crystal  symmetry  system  theory  remark  volume [Å³ per atom]  expt.
NaBiGe2P4  I-4  -  DFT-PBE  -  24.1  -
InGaNAs  P3m1, trigonal  -  DFT (LDA)  -  18.0  -
HfNbCN  R3m, rhombohedral  [1-100] axis strained uniaxially by -3%  DFT-r2SCAN  -  11.3  -
rock-salt TiN  Fm-3m  +1.5% biaxial strain in the (001) plane  MEAM (force field)  -  9.8  unstrained TiN (Fm-3m): volume = 9.51 Å³/atom (diffraction)
Zr3Se2Te4  P3m1, trigonal  -  PBE+D3(BJ)  -  27.1  -
Nb3Ag  P2/m  -  DFT-r2SCAN  -  17.8  -
lutetium tantalum oxide (LuTaO4)  P-4m2, tetragonal  -  DFT-PBEsol  -  10.9  LuTaO4 (P2/c): volume = 11.92 Å³/atom (diffraction)
Sn5SiGe6  P31m, trigonal  (0001) in-plane biaxial strain of +2%  PW91  -  29.5  -
SnSiGe2  R3m  -1% biaxial strain in the (10-10) plane  PET-OMAD-S (machine-learned potential)  -  24.4  -
zirconium hafnium oxide (Zr3HfO8)  P-4m2, tetragonal  (110) in-plane biaxial strain of +1.5%  SevenNet-0 (machine-learned potential)  -  11.9  -
Pb2TiHfO6  P4/mmm  -  PET-MAD-S 1.6 (machine-learned potential)  -  13.2  -
h-TiAl2  -  [100] axis strained uniaxially by +1.2%  DFT-PBE  -  16.1  unstrained TiAl2 (Cmmm): volume = 16.09 Å³/atom (diffraction)
tantalum niobium nitride (Ta2NbN3)  Pmc21, orthorhombic  -  MACE-MPA-0 (machine-learned potential)  -  11.4  -
AuIn4 intermetallic  Ccce, orthorhombic  (010) in-plane biaxial strain of -2%  vdW-DF2  -  30.8  -
δ2-MoN  -  [1-100] axis strained uniaxially by +2%  MACE-MPA-0 (machine-learned potential)  -  10.0  unstrained MoN (P63mc): volume = 10.01 Å³/atom (diffraction)
strontium zirconium titanium oxide (Sr2ZrTiO6)  P4/mmm, tetragonal  at 5 GPa  rigid-ion Morse (force field)  -  12.9  -
calcium germanide (Ca2Ge)  P63/mmc, hexagonal  -  DFT-PBEsol  -  25.6  Ca2Ge (P63mc): volume = 31.39 Å³/atom (diffraction)
CdI2-type HfSe2  -  -  optB88-vdW  -  25.4  -
Ni4AgCuSn2 intermetallic  P4/mmm, tetragonal  -  PET-OMAD-S (machine-learned potential)  -  13.4  -
rhombohedral BaTiO3  -  (0001) in-plane biaxial strain of +1%  rigid-ion Morse (force field)  doubtful  13.0  unstrained BaTiO3 (R3m): volume = 12.83 Å³/atom (diffraction)
tantalum niobium carbide (TaNb6C7)  R-3m, rhombohedral  -  PET-MAD-S 1.6 (machine-learned potential)  -  11.3  -
iron nickel oxide (FeNiO2)  C2/m, monoclinic  (100) in-plane biaxial strain of -1%  DFT-PBE  -  9.5  -
HfSi2N4  Cc, monoclinic  -  SevenNet-l3i5 (machine-learned potential)  -  10.9  -
α-Co  P63/mmc, hexagonal  [0001] axis strained uniaxially by -1%  MACE-MPA-0 (machine-learned potential)  -  10.8  unstrained Co (P63/mmc): volume = 11.08 Å³/atom (diffraction)